BaPdAs, (11-20) film, about 9 Å thick, with Co for the outermost Pd; vdW-DF2; magnetic moment 0.31 μ_B/atom
AlMg₂NaS₄ (space group I-42m); MACE-MPA-0 (machine-learned potential); bulk modulus 48 GPa
BiFeSc₄(0 0 1) surface (space group C2/c), film 10.3 angstroms in thickness; HSE; work function Φ 3.23 eV
NbAs₂ (space group C2/m), Cr replacing Nb (CrNb), 6.25% Cr-doped; HISS (remark: doubtful: the moment doesn't fit the electron count, so bands are partly filled on this k-mesh); computed E_LUMO − E_HOMO 0.000 eV; net spin magnetization integrated over the cell 1.25 Bohr magnetons; largest atomic spin magnetic moment 3.245 Bohr magnetons
Pd₄Pt₄Mg(1 1 0) surface (space group I4/mmm), film 11.8 angstroms in thickness; r²SCAN; surface formation energy 1.91 J m-2
ordered Mg₀.₅Cd₀.₅S₀.₇₅Se₀.₂₅ (space group Cm); HSE; mean atomic volume 24.9 Å^3/atom
SrCu2As2 (space group P4/nmm), (100) surface, 6.4 Å film; HSE12s; computed energy gap 0.00 eV; vs lab value: bulk SrCu2As2 (I4/mmm): band gap = 0 eV (a metal, no gap)
ZnBeS₂(11-20) surface (space group Cm), film 3.6 angstroms in thickness; WC; CBM depth below vacuum 2.58 eV
AsP₅ (space group Cm), 2D sheet, 1 layer thick; PET-MAD-S 1.6+D3(BJ) (machine-learned potential); formation energy per atom 0.13 eV/atom
Sn₃CdPb₂S₆ (space group P-1); GGA-PBEsol; unit-cell edge length a 4.087 Å; b lattice parameter 8.175 Å; c lattice constant 9.093 Å
Ag2Cr2SiS6 (space group C2/m), (010) surface, 10.2 Å film; r²SCAN (remark: not the ground state); surface formation energy 0.74 J m-2
Pd5CuGa6 (space group C2/m), neutral Pd vacancy (site 2 of 3), 36-atom cell; r2SCAN+SOC; N(E) within ~0.4 eV of EF 0.285 states/eV per atom
CuNiCo₄ (space group P-6), neutral Cu vacancy defect (VCu), 36-atom host supercell, chemical potentials taken from the elemental phases; r²SCAN; energy of formation 1.35 eV
Pd₃Co₃Fe₂ (space group P3m1), Li replacing Pd (LiPd) (next to 6 Co and 6 Pd), 16.7% Li-doped; PBEsol+DMFT; maximum dynamically screened moment of a d shell in the paramagnetic state 2.446 Bohr magnetons; instantaneous d-shell moment (maximum over sites) 2.731 Bohr magnetons
BiHgAs(11-20) surface (space group P3m1), film 4.1 angstroms in thickness; r²SCAN; mean NN distance 2.675 Å; distance between the top and bottom atomic planes of the slab 2.280 Å; min. internuclear distance 2.635 Å
ordered W₀.₁₂₅Mo₀.₈₇₅ (space group R-3m), neutral Mo vacancy defect (VMo) (site 1 of 3), 32 atoms per supercell; r2SCAN+SOC (remark: doubtful); N(E) within ~0.4 eV of EF 0.559 states/eV per atom
AuSnBi (space group P3m1), (11-20) surface, 6.3 Å film; r²SCAN (remark: doubtful: it includes the strain energy of another functional's geometry); surface formation energy 0.55 J m-2
Sc2Co2Zn (space group Immm); r²SCAN; formation energy per atom -0.26 eV/atom
GaPt₃Ba₂ (space group Pmm2), Ge replacing Ga (GeGa), 1 out of 4; BEEF-vdW; N(E) within ~0.4 eV of EF 0.501 states/eV per atom
NiGaAlO4 (space group Imma); r2SCAN-L (remark: not the ground state); largest atomic spin magnetic moment 1.589 Bohr magnetons
ordered Mg₀.₂Hg₀.₈Se (space group F222), P replacing Se (PSe) (site 1 of 3), 1 out of 15; r²SCAN; computed E_LUMO − E_HOMO 0.000 eV
Cu₂TiGe (space group P4/mmm); HSE; elastic modulus C33 160.4 GPa; elastic modulus C44 64.96 GPa; Voigt-Reuss-Hill Poisson ratio ν_VRH 0.311
AlTi₄SiC₂(11-20) surface (space group P-6m2), film 4.5 angstroms in thickness; r²SCAN; surface formation energy 2.54 J m-2
FeIr5 (space group Cmmm), neutral Ir vacancy (site 2 of 3), 48-atom cell; GGA-PBEsol; N(E) within ~0.4 eV of EF 1.105 states/eV per atom; spin polarisation near the Fermi level 2.82 %; net spin magnetization integrated over the cell 0.636 Bohr magnetons; largest atomic spin magnetic moment 2.396 Bohr magnetons
Sc₅N₄ (space group R-3m); GGA-PBEsol; N(E) within ~0.4 eV of EF 0.314 states/eV per atom; Hill shear modulus 96.56 GPa; modulus of elasticity (Hill average) 239.3 GPa; elastic modulus C11 348.0 GPa; elastic modulus C12 83.45 GPa; elastic modulus C13 61.56 GPa
Sn₅Pt₂(10-11) surface (space group R-3m), film 11.7 angstroms in thickness; optB86b-vdW; N(E) within ~0.2 eV of EF 0.462 states/eV per atom
Si4C (space group C2), neutral C vacancy, 40-atom cell, Si-rich; rMS-RPBEl (remark: doubtful: it includes the strain energy of another functional's geometry); energy of formation 2.60 eV
InAgNi₂(10-10) surface (space group P-3m1), film 14.6 angstroms in thickness; GGA-PBEsol (remark: doubtful: the cells may differ in a second way, such as a distortion that only some of them made, so their differences needn't come from the stated change); surface formation energy 1.40 J m-2
Zr3RuAl3Ge2 (space group P31m); HSE; N(E) within ~0.4 eV of EF 0.389 states/eV per atom
CuAgAsO₄ (space group I-4), neutral antisite Cu on the Ag sublattice (CuAg), 28 atoms per supercell; HSE; computed largest eigenvalue gap in the neighborhood of the Fermi level 1.019 eV; computed E_LUMO − E_HOMO 1.019 eV; net spin magnetization integrated over the cell 4 Bohr magnetons; largest atomic spin magnetic moment 0.771 Bohr magnetons
BiAgSr₂ (space group Fm-3m); MACE-MPA-0 (machine-learned potential); mean atomic volume 33.3 Å^3/atom
Nb₂TaGe₂ (space group P4/mbm); r²SCAN; mean atomic volume 16.6 Å^3/atom